DFT results

rock-salt lead telluride / PET-OMat-S (machine-learned potential) / mean atomic volume: 35.5 Å³/atom [experiment: volume 33.61 Å³/atom (298 K, diffraction)]
MoP (P-6m2) / DFT-LDA / DOS within ~0.2 eV of EF: 0.386 states/eV per atom / ⟨vF⟩: 6.288 10⁵ m/s
ilmenite CdTiO3 (R-3), +2% biaxial strain in the (0001) plane, other dimensions held / GGA-PBEsol / E_strained − E_unstrained: 11.91 meV per atom / avg. in-plane stress (+ = tension): 8.111 GPa
Co3GeSi2 (#65) / GGA-PBEsol / ΔEf: -0.35 eV atom⁻¹
CoAl2 (#139) / DFT-LDA / calculated VBM–CBM gap: 0.00 eV
Sn5Si3 (P3m1) / PET-OMAD-S (machine-learned potential) / mean atomic volume: 28.6 Å³/atom
Si5C3Ge2 (#156) / r2SCAN meta-GGA / DOS within ~0.2 eV of EF: 0.209 states/eV per atom
zirconium germanate (ZrGeO4) (#115), at 12 GPa / rigid-ion Morse (force field) / mean atomic volume: 9.9 Å³/atom [experiment: ZrGeO4 (I41/a) at ambient pressure: volume 10.41 Å³/atom (diffraction)]
antimony(III) telluride (Sb2Te3), freestanding sheet, under an in-plane biaxial strain of +6% / PBE+D3 / valence band maximum below the vacuum level: 5.33 eV
antiperovskite ZnCo3C / MACE-MPA-0 (machine-learned potential) / B0: 202 GPa
CuMg4As3 (P-6m2), at 2 GPa / PBE+D3(BJ) / DOS within ~0.2 eV of EF: 0.188 states/eV per atom
germanium monosulfide (GeS) (#160), biaxially strained by +1.5% in the (0001) plane / PET-OMat-S (machine-learned potential) / E_strained − E_unstrained: 2.333 meV per atom / avg. in-plane stress (+ = tension): 1.071 GPa
Sc3GaN4 (#47) / GW (G0W0 from PBE) / calculated VBM–CBM gap: 1.24 eV
Li2TaNbO6 (R3), +2.4% biaxial strain in the (0001) plane / PET-OMAD-S (machine-learned potential) / E_strained − E_unstrained: 7.599 meV per atom / avg. in-plane stress (+ = tension): 4.606 GPa
wolframite nickel tungstate / GGA-PBE (remark: doubtful) / mh* (harmonic average over directions): 2.437 mₑ
Ba2HfZrO6 (Fm-3m), +3% uniaxial strain along [110], other dimensions held / GGA-PBE / mh* (harmonic average over directions): 1.258 mₑ / E_strained − E_unstrained: 10.74 meV per atom / applied uniaxial stress (σ > 0 for tension): 7.730 GPa
TiSi2C3 (P3m1), +2% uniaxial strain along [0001] / GGA-PBE / mean atomic volume: 11.5 Å³/atom
Pb2Si3C3Sn2 (#160) / r2SCAN meta-GGA (remark: doubtful: it includes the strain energy of another functional's geometry) / ΔEf: 0.36 eV atom⁻¹
hafnium germanate (HfGeO4) (#119) / r2SCAN meta-GGA / conduction-band effective mass: 0.52 mₑ
cobalt (Co) (#225) / r2SCAN meta-GGA / DOS within ~0.2 eV of EF: 0.643 states/eV per atom / ⟨vF⟩: 5.488 10⁵ m/s / spin polarization around the Fermi energy: -59.78 % / G_VRH: 106.9 GPa / polycrystalline Young's modulus (Hill): 273.8 GPa / elastic stiffness c11: 281.9 GPa [experiment: Young's modulus 199.7 GPa (β (fcc), 298 K), C11 225 GPa (298 K); Co (P63/mmc): shear modulus 76.532 GPa]
YScAl2O6 (P-3m1) / revTPSS / calculated VBM–CBM gap: 3.78 eV
ThSbS (#129) / GGA-PBEsol / mean atomic volume: 24.1 Å³/atom
yttrium tantalate (YTaO4) (#12) / HSE06@PBE / calculated Eg (direct): 6.210 eV [experiment: YTaO4 (C2/c): optical gap 5.0 eV (single crystal, absorption edge from Tauc plots of polarized transmittance)]
InGa2AlP4 (Cm) / HSE06@PBE / calculated Eg (direct): 2.051 eV